DFT results

tetragonal MnFePd3Ni3 intermetallic (P-4m2), -0.5% uniaxial strain along [110] | DFT (LDA) | computed bandgap: 0.00 eV
monoclinic SnGe3Si2N8 (Pm), +3.6% biaxial strain in the (001) plane, other dimensions held | HSE06@PBE | computed bandgap: 3.00 eV
zinc-blende gallium arsenide (F-43m) | PBE0@PBE | computed bandgap: 1.79 eV [experiment: band gap = 1.4 eV (zincblende)]
Sn3GeSSe7, 2D sheet | DFT-HSE06 | computed bandgap: 1.15 eV
cubic silver selenide (Ag2Se) (Fm-3m), +1.2% biaxial strain in the (001) plane | DFT-PBE | computed bandgap: 0.00 eV [experiment: unstrained Ag2Se (P212121): band gap = 0.08 eV (293 K)]
FeNiPBr, 2D sheet, +0.8% uniaxial strain in its plane, at right angles to a shortest lattice vector | DFT-PBEsol | computed bandgap: 0.00 eV
monoclinic HfTiCN (Pm) | DFT-r2SCAN | computed bandgap: 0.00 eV
orthorhombic GeSiO4 (Cmmm) | HSE03 | computed bandgap: 4.41 eV
rhombohedral barium titanate, +2% uniaxial strain along [0001], other dimensions held | DFT-PBEsol | computed bandgap: 2.72 eV [experiment: unstrained BaTiO3 (perovskite, P4mm): band gap = 3.3 eV (approximate)]
wurtzite CdSe (P63mc) | HSE06@PBE | computed bandgap: 1.37 eV [experiment: band gap = 1.74 eV (α, 298 K)]
monoclinic Bi3Se4Br (C2/m), +1.6% uniaxial strain along [010] | DFT-PBEsol | computed bandgap: 0.83 eV
cubic cesium silver yttrium chloride (Cs2AgYCl6) (Fm-3m), on the lattice of Cs2NaYCl6 | HSE06@PBE | computed bandgap: 5.43 eV
monoclinic cadmium zinc oxide (CdZnO2) (Cm), -4.5% biaxial strain in the (001) plane, other dimensions held | DFT-r2SCAN | computed bandgap: 0.44 eV
FeSi-type ruthenium monosilicide, at 1.5 GPa | GW (G0W0 from PBE) (remark: doubtful: the step to a band edge, which was taken from another method's bands, may not hold here) | computed bandgap: 0.34 eV [experiment: RuSi (P213) at ambient pressure: band gap = 0.26 eV (electrical transport)]
PbSn2C3 (P3m1), -3% uniaxial strain along [0001] | optB88-vdW (remark: doubtful: the gap is so narrow that the bands may be crossed or inverted) | computed bandgap: 0.06 eV
monoclinic scandium tantalum chloride (ScTaCl8) (P2) | PBEsol0 | computed bandgap: 3.84 eV